Computed values

With r²SCAN, we obtain for monoclinic Mg5NiO6 [C2/m] a magnetization M of 0.0 μB per atom.
Calculations on tetragonal CuTa2O6(110) surface [P4_2/mnm] with r²SCAN yield a surface energy γ of 1.0 J/m^2.
Calculations on tetragonal Ag2ZnGeTe4(103) surface [I-4] with r2SCAN+rVV10 yield a surface energy γ of 0.5 J/m^2.
With r²SCAN, we obtain for orthorhombic KLiSO4 [Pna2_1] a volumetric mass density of 2.42 g/cm3, a ΔE vs. competing phases of -4 meV per atom and a cohesive energy of 4.44 eV/atom. When KLiSO4 (hexagonal, P63) is measured, the density is 2.39 g/cm³.
With r²SCAN, we obtain for cubic ScHf3O [Pm-3m] a magnetization M of 0.0 μB per atom.
Calculations on orthorhombic TiSnO4 [Cmmm] with r²SCAN yield a shear modulus of 109 GPa and a Young's modulus E of 280 GPa.
Calculations on Heusler Ni2MnGe [Fm-3m] with r²SCAN yield a shear modulus of 36 GPa and a Young's modulus E of 101 GPa.
With r²SCAN, we obtain for Sm-124 (Ba2SmCu4O8) an E_f of -1.9 eV/atom.
Calculations on KSrNb2O6F [Ima2] with r²SCAN yield an average volume per atom of 14 Å^3/atom. As measured, KSrNb2O6F (Immm) has a volume of 15.00 Å³/atom (298 K, diffraction).
With Boltzmann equation in the hybrid HSE06, we obtain for tetragonal Ag2MgSiTe4 [I-42m] (temperature: 300) an average κL at 300 K (HSE06, BTE) of 1.40 W/(m·K), a phonon thermal conductivity κph in the direction where it is lowest, from the Boltzmann equation with HSE06 at 300 K of 1.17 W/(m·K), a HSE06 Boltzmann-transport lattice thermal conductivity anisotropy (highest/lowest direction) at 300 K of 1.30, a HSE06-BTE average phonon linewidth normalized by frequency at 300 K of 3.23 % and a relative weight of the Wigner coherence term in κ_lat at 300 K (BTE with the HSE06 hybrid functional) of 6.37 %.
With r2SCAN+U, we obtain for monoclinic RbCrV2O7 [P2_1/c] a shear modulus of 31 GPa and a Young's modulus E of 73 GPa.
With r2SCAN+rVV10, we obtain for rhombohedral HoRh3Ge7(10-10) surface [R-3c] a surface energy γ of 1.4 J/m^2.
Calculations on triclinic Y9U5O28 [P-1] with HSE06 yield a computed bandgap energy of 2.4 eV.
With HSE06, we obtain for monoclinic Pb4SiS6 [Cc] a computed direct band gap of 2.52 eV.
Calculations on cubic Mg2PdIn(111) surface [F-43m] with r²SCAN yield a surface energy γ of 0.8 J/m^2.
Calculations on Nb4V2Si5 [Ibam] with r²SCAN yield a volumetric mass density of 6.35 g/cm3, a ΔE vs. competing phases of -15 meV per atom, a cohesive energy of 5.99 eV/atom and a N(EF) of 0.56 per eV per atom.
Calculations on rhombohedral Hf2PSe2 [R-3m] with r2SCAN+rVV10 yield a magnetization M of 0.0 μB per atom.
Calculations on BaBi2O6 [P-31m] with G0W0 with spin-orbit coupling yield a computed bandgap energy of 3.4 eV. Experiment gives it an optical gap of 2.6 eV (diffuse reflectance).
With optB86b-vdW, we obtain for Sm-type Tb an average volume per atom of 31 Å^3/atom. In experiments on Tb (P63/mmc), the volume is 32.13 Å³/atom (diffraction).
With r2SCANh, we obtain for cubic Ge3P4 [P-43m] an average volume per atom of 20 Å^3/atom.
With Boltzmann equation in the hybrid HSE06, we obtain for BaSb2O6 [P-31m] (temperature: 300) an average κL at 300 K (HSE06, BTE) of 8.46 W/(m·K), a phonon thermal conductivity κph in the direction where it is lowest, from the Boltzmann equation with HSE06 at 300 K of 3.77 W/(m·K), a HSE06 Boltzmann-transport lattice thermal conductivity anisotropy (highest/lowest direction) at 300 K of 2.86, a HSE06-BTE average phonon linewidth normalized by frequency at 300 K of 0.89 % and a relative weight of the Wigner coherence term in κ_lat at 300 K (BTE with the HSE06 hybrid functional) of 2.16 %.
Calculations on In2Te2S [Cc] (temperature: 600, bands: hse06, carriers: holes, doping: 19) with AMSET without the carriers' screening of phonons (r2SCAN's bands fitted to HSE06's, with spin-orbit coupling) yield a hole mobility at 600 K (AMSET) of 9 cm² V⁻¹ s⁻¹, a μh (AMSET, 600 K, second-best axis) of 8 cm² V⁻¹ s⁻¹, a relative contribution of polar optical phonons to hole scattering in the pure crystal at 600 K of 93 %, a polar optical phonon scattering rate of holes in the pure crystal at 600 K of 221.4 per ps, a μp from AMSET at 600 K and 10¹⁹ holes/cm³ of 8 cm² V⁻¹ s⁻¹ and an electrical conductivity σ computed with AMSET for 10¹⁹ cm⁻³ hole doping at 600 K of 13 S/cm.
Calculations on rhombohedral Y9Al5S21 [R3] with HSE06 yield a magnetization M of 0.0 μB per atom.
Calculations on rhombohedral Mg2MnGa3 [R-3m] with r²SCAN yield a magnetization M of 0.0 μB per atom.